| compound | symmetry | case | theory | volume [Å³/atom] | experimental value |
|---|---|---|---|---|---|
| cubic TiNb31N32 | Pm-3m | - | r²SCAN | 10.7 | - |
| tetragonal HfRh2Au | P4/mmm | - | r²SCAN | 15.8 | - |
| monoclinic CuGa2AsSe2 | Cm | - | HSE06+D3 | 21.6 | - |
| trigonal CdTiTeO6 | P312 | - | HSE | 12.3 | - |
| trigonal Sc4V2O9 | P-3c1 | - | r²SCAN | 11.2 | - |
| orthorhombic Ag2SnSe2S | Cmc2_1 | - | r²SCAN | 26.6 | - |
| olivine-type NaTbGeO4 | - | - | r²SCAN | 14.0 | - |
| Pr2Ti2O7 | Fd-3m | - | HSE | 12.6 | - |
| parakeldyshite (Na2ZrSi2O7) | - | - | r²SCAN | 12.4 | volume 12.61 Å³/atom (diffraction) |
| monoclinic Pb4InTe5 | C2/m | - | r²SCAN+rVV10 | 33.3 | - |
| rhombohedral barium metasilicate | R-3m | - | r²SCAN | 11.8 | - |
| tetragonal ZrRh2Si2 | I4/mmm | - | r²SCAN | 15.2 | - |
| monoclinic Bi11SbF36 | C2 | ISPIN = 1 | r²SCAN0 | 12.9 | - |
| tetragonal Ta4NiAl | P4/nbm | - | r²SCAN | 16.3 | - |
| rhombohedral Ta8Fe | R-3 | - | r²SCAN | 17.3 | - |
| WNiP | P-62m | - | r²SCAN | 12.2 | - |